At the PBEsol level, Ba₃SnTi₂O₉ in No. 123 shows a V/N of 13.1 A^3/atom.
According to CHGNet 0.3.0+D3(BJ) (machine-learned potential), orthorhombic silicon(IV) selenide (-0.75% (001) biaxial strain) has a lowest zone-center optical phonon frequency (negative if imaginary) of 48.98 cm-1.
According to PBE, Ti3MoSi4 in Pm has a DOS within ~0.2 eV of EF of 0.607 states/eV per atom.
According to LDA, Ba₂GaTaO₆ in No. 123 has a directionally averaged hole effective mass (harmonic mean) of 1.427 m₀.
According to PBEsol, Fe₅B₂P in No. 140 (+4.5% (001) biaxial strain) has a V/N of 9.6 A^3/atom. In experiments on unstrained Fe5B2P (I4/mcm), the volume is 9.70 Å³/atom (diffraction).
According to PBEsol, MgSb2TiS6 in R3 has a ρ_calc of 3.913 g/cm3, a mean nearest-neighbour (NN) spacing of 2.476 Å, an a of 6.604 Å, a cell length c of 17.12 Å and a mean distance d_avg of the 6 nearest atoms from the Sb site of 2.708 Å.
At the PBE0@PBE level, Ge4HfSnO8 in P2/m shows a calculated Eg (direct) of 3.192 eV.
According to PBEsol, ZrTaC₂ in No. 227 has a DOS within ~0.4 eV of EF of 0.276 states/eV per atom and an energy per atom referenced to the R-3m atomic arrangement of -0.249 meV/atom.